In the lab, AlAs (F-43m) shows a volume of 22.67 Å³/atom (diffraction). r²SCAN gives AlAs (space group P42/mnm) a volume of 23.9 Å³ per atom. PBEsol predicts that Au2Cu (space group P-1) has a volume of 15.1 Å³ per atom. Measurements on Ga2S3 (Cc) find a volume of 21.34 Å³/atom (294 K, diffraction). r²SCAN gives monoclinic Ga2S3 (space group Cc) a volume of 21.9 Å³ per atom. PBEsol predicts that Y3CuSnS7 (space group P63) (+1% biaxial strain in the (0001) plane) has a volume of 20.5 Å³ per atom. HISS gives CaScCu2Ga2 (space group P-3m1) a bulk modulus of 67 GPa. optB86b-vdW predicts that Zr6ScGa2N3 (space group C2/m) has a density of states within about 0.4 eV of the Fermi level of 0.770 states/eV per atom. PBEsol+DMFT predicts that NaNbO2 (space group R3m) has a largest lasting moment of a d shell in the paramagnet of 0.000 μB and a largest instantaneous moment of a d shell of 1.510 μB. In experiments on GaAl2N3 (alloy, P63mc), the band gap is 4.87 eV (film, optical transmittance and reflectance). GW (G0W0 from r²SCAN) predicts that GaAl2N3 (space group Immm) (-1.5% biaxial strain in the (010) plane) has a calculated smallest direct gap of 4.908 eV. TASK predicts that MgSc2SeS2Te (space group P1) (remark: doubtful) has a hole mass (harmonic mean over directions) of 2.442 m_e. r²SCAN gives Ga3BN4 (space group P63mc) a highest zone-centre vibration of the computed cell of 870.9 cm⁻¹ and an energy of mixing from GaN and BN in the P63mc structure of 151.7 meV/atom. LDA predicts that Rb2SrPb2Se4 (space group C2/m) has a hole mass (harmonic mean over directions) of 0.953 m_e. r²SCAN+D3(BJ)-ATM predicts that RuB (space group I41md) has a density of states within about 0.2 eV of the Fermi level of 0.604 states/eV per atom, a mean Fermi velocity of 3.294 10⁵ m/s, a Drude plasma energy (mean over directions) of 4.722 eV, a Drude plasma energy (in the basal plane) of 5.146 eV, a Drude plasma energy (along c) of 3.732 eV and a resistivity times mean free path, ρλ (mean over directions) of 9.842 10⁻¹⁶ Ω m². r²SCAN+rVV10 predicts that SnSe2 (space group Pa-3) (remark: doubtful) has a density of states within about 0.4 eV of the Fermi level of 0.430 states/eV per atom. HSE06 predicts that Mg2AlGa3O8 (space group R-3m) has a calculated band gap of 5.38 eV. HSE06 predicts that La2ScAg (space group P4mm) has a calculated band gap of 0.00 eV. MS1 gives Na2Pd3O4 (space group Immm) (remark: doubtful: the cell isn't fully relaxed) a formation energy of -0.99 eV per atom.